Computed values

Crystal; Symmetry; System; Functional; Remark; Result; measured
Sc3MnC3 (001) surface; Cmcm, No. 63; film 11.7 angstroms in thickness; DFT-HSE06; doubtful: it includes the strain energy of another functional's geometry; surface formation energy 1.4 J m-2; -
B-type Lu2O3 (100) surface; -; film 17.9 angstroms in thickness; DFT-HSE06; -; ionization potential (IP) 6.3 eV; -
α-Ga2O3; R-3c; -; MACE-MPA-0 (machine-learned potential); -; mean atomic volume 10 Å³ per atom; Ga2O3 (C2/m): volume = 10.44 Å³/atom (273 K, diffraction)
Mg3CrN4; Pmn21, No. 31; oxygen-for-nitrogen substitution (site 2 of 3), sublattice concentration 1/16; GW (G0W0@r2SCAN); doubtful; calculated widest gap in the density of states around EF 1.606 eV; -
SrScPt2Zn (100) surface; I-4m2, No. 119; film 6.3 angstroms in thickness; DFT-PBEsol; -; work function φ 3.6 eV; -
BaLa2Co (11-20) surface; P-3m1, No. 164; film 10.1 angstroms in thickness; DFT (LDA); doubtful: it includes the strain energy of another functional's geometry; surface formation energy 0.8 J m-2; -
Co2PtCu4; P1; -; DFT-r2SCAN; doubtful: it includes the strain energy of another functional's geometry; energy relative to the composition-weighted average of Pt3Cu4 and Co3Cu4 in their R3 forms -20.99 meV/atom; -
L12 TiCo3; Pm-3m, No. 221; magnesium-for-titanium substitution, sublattice concentration 1/8; DFT-PBEsol; doubtful: the cells may be in different spin or electronic states, so their differences needn't come from the stated change; "spin polarization ratio near the Fermi energy -50.36 %; M_tot per cell 22.11 μB; max. atomic spin moment ms 1.135 μB"; -
TaNbCo2 (010) surface; P21/m, No. 11; film 7.8 angstroms in thickness; vdW-DF2; -; DOS within ~0.2 eV of EF 0.983 states/eV per atom; -
LiRhSe2; P-3m1, No. 164; -; MGGAC; -; "calculated widest gap in the density of states around EF 1.195 eV; calculated occupied-unoccupied gap 1.195 eV"; -
FePt3Ga; C2/c, No. 15; -; r2SCAN+rVV10; doubtful: it includes the strain energy of another functional's geometry; E_f -0.4 eV per atom; -
RuInO4 (001) surface; P2/c, No. 13; film 10.4 angstroms in thickness; DFT-HSE06; not the ground state; ionization potential (IP) 6.7 eV; -
Sn2SbSe4 (100) surface; Fdd2, No. 43; film 10.4 angstroms in thickness; rMS-RPBEl; doubtful: it includes the strain energy of another functional's geometry; surface formation energy 0.2 J m-2; -
beta-CaB2H8; P42/m, No. 84; neutral hydrogen monovacancy (site 3 of 3), simulation box of 44 atoms; DD-RSH-CAM; doubtful; calculated widest gap in the density of states around EF 3.915 eV; -
Cs3NbO8; I-42m, No. 121; neutral cesium monovacancy (8-fold site), simulation box of 24 atoms; GAM; -; "M_tot per cell 1 μB; max. atomic spin moment ms 0.101 μB"; -
CaCu2SiS4; I-42m, No. 121; neutral calcium monovacancy, simulation box of 32 atoms; DFT-HSE06; -; "calculated widest gap in the density of states around EF 2.686 eV; calculated occupied-unoccupied gap 0.000 eV; M_tot per cell 1.994 μB; max. atomic spin moment ms 0.112 μB"; -